First-principles data

Ca8Ge7SbO24 (P-1) | r2SCANh | V/N: 10.7 Å³ per atom
ScGeTe3 (P21/m) | r2SCAN+rVV10 | V/N: 29.8 Å³ per atom
Cu20O8(AsO4)7(SO4) (P1) | r2SCAN+U | V/N: 11.6 Å³ per atom
Mn4Al3 (I4/mmm), no spin | r2SCAN | V/N: 11.8 Å³ per atom
Bi2GeTe4 (R-3m) | vdW-DF-cx | V/N: 31.6 Å³ per atom [expt.: volume = 29.61 Å³/atom (diffraction)]
NaVSi2O6 (C2/c) | r2SCAN+U | V/N: 10.7 Å³ per atom [expt.: volume = 10.67 Å³/atom (diffraction)]
CdAl4Sb4S (R3m) | HSE06+D3 | V/N: 27.4 Å³ per atom
ZnInGaO4 (R3m) | r2SCAN | V/N: 11.7 Å³ per atom